{"formula": "NiAs-type PtSb", "sg": "P6₃/mmc", "xc": "PET-OMat-S (machine-learned potential)", "enthalpy of formation [eV per atom]": -0.42, "experimental value": "formation enthalpy = -105 kJ/mol (298.15 K, direct synthesis calorimetry)"}